Calculations on NiAg (P-6m2) with EAM (force field) yield a second-order elastic constant C44 of 31.64 GPa, a Poisson's ratio νH in the Hill approximation of 0.369, a longitudinal sound velocity vl (polycrystalline) of 4.281 km/s, a vt (polycrystal) of 1.952 km/s and a Debye temperature derived from elastic moduli of 268.4 K.

Calculations on In₅GaSb₆ (C2/m, no. 12) (+3.6% shear strain between [010] and [001]) with DFT (LDA) yield a density of states within about 0.4 eV of the Fermi energy of 0.544 states/eV per atom.

With DFT (PBE), we obtain for CaNi₄O₈ (R3̄m, no. 166) (remark: doubtful) a density of states within about 0.4 eV of the Fermi energy of 0.473 states/eV per atom and a spin polarization near the Fermi level of 38.80 %.

Calculations on Al₃GaSb₂As₂ (Pmm2, no. 25) with DFT (PBEsol) yield a bulk modulus K of 61 GPa.

With MACE-MPA-0 (machine-learned potential), we obtain for GaSb (P4/mmm, no. 123) (remark: without LO-TO splitting) a highest Γ-point phonon frequency of 103 cm^-1. As measured, GaSb (F-43m) has a highest zone-centre phonon of 226 cm⁻¹ (by Raman scattering, on a bulk sample).

Calculations on a 2D form of ZrS₂ with DFT (r2SCAN) yield a lowest ω_opt(Γ) (< 0 if imaginary) of 157.0 cm^-1.

With DFT (PBEsol), we obtain for FeNi₃B₄ (Pm, no. 6) a length of lattice vector a of 3.905 Å, a cell length b of 2.965 Å, a c-axis lattice parameter of 5.661 Å, a calculated density of 7.337 g/cc, a mean nearest-neighbor separation of 1.935 Å and a ∠(a, c) of the conventional cell of 108.1 °.

Calculations on AlSb (Immm) with WC yield a ΔEf of 0.02 eV atom⁻¹. As measured, AlSb (F-43m) has a formation enthalpy of -50.4 kJ/mol.

Calculations on ZrHfSe4 (P4/mmm) with DFT (PBE) yield a ΔEf of -1.02 eV atom⁻¹.

Calculations on Cs₂AgTaS₄ (Fddd, no. 70) with DFT (PBEsol) yield a mh* (harmonic average over directions) of 1.663 mₑ.

Calculations on ZrHfCu2 (Pmma) (on the lattice of ZrTiCu2) with DFT (PBE) yield a mean nearest-neighbor separation of 2.603 Å and a mean distance between the hafnium site and the 13 closest atoms of 2.942 Å.

With PET-OMat-S (machine-learned potential), we obtain for InGa₂BAs₄ (P3m1, no. 156) a lowest ω_opt(Γ) (< 0 if imaginary) of 41.95 cm^-1.

With DFT (PBEsol), we obtain for Ba3HfZr2O9 (Cmmm) a length of lattice vector a of 5.909 Å, a cell length b of 17.73 Å, a c-axis lattice parameter of 4.178 Å, a calculated density of 6.956 g/cc, a mean nearest-neighbor separation of 2.257 Å and a shortest O–neighbor distance in the first coordination shell of 2.075 Å.

Calculations on HfMo₃O₈ (Immm, no. 71) with SevenNet-l3i5 (machine-learned potential) yield an atomic volume of 12.3 Å³ per atom.

Calculations on Hf₃V₂Al₃ (P6₃/mcm, no. 193) with DFT (PBEsol) yield a density of states within about 0.4 eV of the Fermi energy of 0.895 states/eV per atom.

Calculations on HfPtS₂Se₂ (Pm, no. 6) (+4.5% shear strain between [010] and [100]) with PBE+D3(BJ) yield an electron band mass of 0.51 mₑ.